At the GFN1-xTB (tight binding) level, GeSi9 [Cm] (-2% [010] uniaxial strain) shows an atomic volume of 22.0 A^3/atom. At the PBEsol level, Mg3Cd4SeTe6 [Cm] (-1% biaxial strain in the (001) plane) shows an atomic volume of 32.4 A^3/atom. At the LAK level, IrCuAl6 [P-6m2] (2.5 GPa) shows an atomic volume of 15.1 A^3/atom. According to PBE, Li2ClI [R-3m] (-3.6% biaxial strain in the (10-10) plane) has an atomic volume of 22.1 A^3/atom. At the PET-OMat-S (machine-learned potential) level, WMoO5 [C2/m] (86% unlike-species pairs, C2/m ordering) shows an atomic volume of 14.1 A^3/atom. In the lab, unstrained SiO2 (P63/mmc) shows a volume of 15.23 Å³/atom (diffraction). At the non-SCC DFTB (tight binding) level, high tridymite (silicon dioxide) (-1.2% [11-20] uniaxial strain) shows an atomic volume of 16.2 A^3/atom. At the SCAN level, zinc-blende tin monocarbide shows an atomic volume of 16.0 A^3/atom. According to rev-vdW-DF2, MoWS4 [P-6m2] has an atomic volume of 17.9 A^3/atom. According to PBE+D3(BJ), TaW3S8 [Pmm2] has an atomic volume of 17.7 A^3/atom. At the vdW-DF-C09 level, Zn2SSe [P3m1] shows an atomic volume of 21.5 A^3/atom. At the LDA+U level, BaPbZr2O6 [P4/mmm] shows an atomic volume of 14.2 A^3/atom. According to PBE, Sn3Ge4Si3 [Cm] ((100) biaxial strain, ε = -1.6%) has an atomic volume of 25.6 A^3/atom. Measurements on SnO2 (P42/mnm) find a volume of 11.91 Å³/atom (diffraction). According to PET-OMat-S (machine-learned potential), SnO2 (stannic oxide) [P3221] has an atomic volume of 18.0 A^3/atom. As measured, CsSnCl3 (Pm-3m) has a volume of 33.35 Å³/atom (diffraction). At the optB88-vdW level, cubic CsSnCl3 [Pm-3m] shows an atomic volume of 35.2 A^3/atom. According to PBE+U, V2GeO5 [Cmc21] has an atomic volume of 11.3 A^3/atom. According to PBEsol, InGa5As3Sb3 [Cm] has an atomic volume of 26.4 A^3/atom. According to PBE, NiWNb2Mo4 [P4/mmm] ((001) biaxial strain, ε = +1.5%) has an atomic volume of 16.1 A^3/atom. According to PET-OMat-S (machine-learned potential), MnPdCo2 [P4mm] has an atomic volume of 12.6 A^3/atom. At the SevenNet-l3i5 (machine-learned potential) level, Ba2TiSnO6 [P4/mmm] ((001) biaxial strain, ε = -2%) shows an atomic volume of 13.6 A^3/atom. At the PBEsol level, MgHgS2 [R3m] ((0001) biaxial strain, ε = -1.2%) shows an atomic volume of 23.6 A^3/atom. In the lab, KCrO2 (R-3m) shows a volume of 11.97 Å³/atom (diffraction). According to PBE, KCrO2 (potassium chromite) [C2/m] has an atomic volume of 12.2 A^3/atom. According to PBE, InGaN2 [R-3m] has an atomic volume of 11.4 A^3/atom. Measurements on HgTe (F-43m) find a volume of 33.85 Å³/atom (diffraction). According to PBE, cinnabar HgTe [P3121] (remark: doubtful) has an atomic volume of 33.7 A^3/atom. According to LDA, Pb2InVO6 [P4/mmm] has an atomic volume of 12.4 A^3/atom. As measured, NaTaO3 (Pnma) has a volume of 12.54 Å³/atom (diffraction). According to PET-MAD-S 1.6 (machine-learned potential), NaTaO3 (sodium tantalum oxide) [R3c] has an atomic volume of 11.8 A^3/atom. According to PBE, Pb2SSe [R-3m] (0.5 GPa) has an atomic volume of 28.6 A^3/atom. According to PET-OMat-S (machine-learned potential), NbTaAl6 [C2/m] (+2% biaxial strain in the (001) plane) has an atomic volume of 16.5 A^3/atom. At the RPBE level, NaC8 [Fddd] shows an atomic volume of 11.5 A^3/atom. At the PBE+D3(BJ) level, ScTaSe2Te2 [P3m1] (+1% uniaxial strain along [11-20]) shows an atomic volume of 24.8 A^3/atom. Measurements on unstrained C (Fd-3m) find a volume of 5.67 Å³/atom (323 K, diffraction). According to PBE, cubic diamond (carbon) ((001) biaxial strain, ε = +1.2%) has an atomic volume of 5.9 A^3/atom. According to LDA, Na2ZnTe2 [P21/c] has an atomic volume of 27.4 A^3/atom. At the LDA level, ZrTiS2Se2 [P3m1] (-3% biaxial strain in the (0001) plane) shows an atomic volume of 19.8 A^3/atom.